Simulation summary

crystal & symmetry & system & method & remark & result & measured \\
\hline
Mg2Cd5O7 & Imm2 & - & GGA-PBEsol & doubtful: the gap is so narrow that the bands may be inverted & directionally averaged hole effective mass (harmonic mean) 0.375 m_e & - \\
SrLaF$_{5}$ & C2/c, #15 & - & r²SCAN & - & ρ 5.072 g/cm³; average distance from each atom to its closest neighbor 2.422 Å; cell parameter a 4.394 Å; lattice parameter b 16.29 Å; c-axis length 5.887 Å; conventional unit-cell parameter β 92.66 ° & - \\
Gd3InO & Pm-3m & - & r²SCAN & - & magnetization M 4.5 μB/atom & - \\
IrBiSe & P213 & +1.6% uniaxial strain along [111], other dimensions held & HSE06 & - & average distance from each atom to its closest neighbor 2.604 Å; shortest bond length from Se to its first coordination sphere 2.551 Å; d$_{max}$ from Se to its first coordination shell 2.748 Å & - \\
PbB$_{2}$S$_{4}$ & I422, #97 & - & RPA@r²SCAN & doubtful: it includes the strain energy of another functional's geometry & ΔH$_{f}$ -0.7 eV per atom & - \\
Pb$_{3}$ZrTi$_{2}$O$_{9}$ & Pm, #6 & +2.4% uniaxial strain parallel to [001] & r²SCAN & - & computed band gap 2.6 eV & - \\
Sr$_{2}$Pd$_{3}$ZnGa$_{4}$ & P$\bar{4}$m2, #115 & - & PET-OMat-S (machine-learned potential) & - & ΔH$_{f}$ -0.6 eV per atom & - \\
Cr$_{2}$Ir & Cmcm, #63 & (001) in-plane biaxial strain of +3% & GGA-PBEsol & - & volume 13 A^3/atom & - \\
γ-trisilicon tetranitride & Fd$\bar{3}$m, #227 & +1.6% [110] uniaxial strain, lateral dimensions fixed & HSE06 & - & computed direct band gap 4.553 eV; directionally averaged hole effective mass (harmonic mean) 0.708 m_e; elastic strain energy 4.671 meV/atom; uniaxial stress (tension positive) 11.54 GPa & unstrained Si3N4 (c (cubic), Fd-3m): band gap = 4.8 eV \\
Ga$_{2}$TaNbO$_{8}$ & Cmmm, #65 & pressurized to 6 GPa & mBEEF & - & volume 11 A^3/atom & - \\
KAgHgS$_{2}$ & C2/m, #12 & (010) in-plane biaxial strain of -1.5% & GGA-PBEsol & - & electron band mass 0.15 m_e & - \\
plutonium(III) chloride (PuCl$_{3}$) & P6$_{3}$/mmc, #194 & - & GGA-PBEsol & - & magnetization M 1.2 μB/atom & - \\
SrCaSn$_{4}$O$_{10}$ & P1, #1 & - & rigid-ion Morse (force field) & without LO-TO splitting & top zone-centre optical mode 779 cm⁻¹ & - \\
WCrNi$_{6}$ & Pmm2, #25 & -2% uniaxial strain parallel to [010] & vdW-DF2 & - & magnetization M 0.0 μB/atom & - \\
CoFe2Si & Fm-3m & - & PBEsol+SOC & - & magnetization M 1.1 μB/atom & saturation moment per atom = 1.3 μB (polycrystal, 1.8 K, SQUID saturation magnetization) \\
Cr$_{3}$Zn$_{3}$O$_{8}$ & R$\bar{3}$m, #166 & - & r²SCAN & - & average DOS within approximately ±0.4 eV of the Fermi level 0.314 states/eV per atom; spin polarization near E$_{F}$ 99.93 %; maximum site-projected spin moment 2.665 μB & - \\
Y$_{2}$GaAl & P4/mmm, #123 & - & HSE12 & - & average DOS within approximately ±0.2 eV of the Fermi level 0.236 states/eV per atom; Fermi-surface average of v$_{F}$ 7.751 10⁵ m/s & - \\
La$_{3}$Au$_{2}$ & I4/mmm, #139 & - & SevenNet-l3i5 (machine-learned potential) & doubtful: it relaxed to a cell whose proportions differ from the given one's by over 8%; without LO-TO splitting & top zone-centre optical mode 105 cm⁻¹ & - \\
Ag$_{2}$Cu$_{3}$ & R$\bar{3}$m, #166 & - & AM05 & - & ΔH$_{f}$ 0.1 eV per atom & - \\
Sr2ScAgO6 & Fm-3m & - & MACE-MPA-0 (machine-learned potential) & without LO-TO splitting & top zone-centre optical mode 649 cm⁻¹ & - \\
SrCa$_{4}$Ag$_{5}$ & P4/mmm, #123 & +1% (001) biaxial strain, out-of-plane dimension fixed & mTASK & - & computed band gap 0.0 eV & - \\
Ca2Mg2SiGe & P21/m & - & MACE-MPA-0 (machine-learned potential) & - & total energy with respect to the Pmc21-ordered phase 0.420 meV/atom & - \\
TiN & F-43m & - & GGA-PBEsol & - & average DOS within approximately ±0.4 eV of the Fermi level 0.456 states/eV per atom; ΔE relative to the WC-type structure 27.24 meV/atom & - \\
Cd$_{6}$SeTe$_{5}$ & P3m1, #156 & - & PBEsol+D3(BJ) & - & computed band gap 0.3 eV & - \\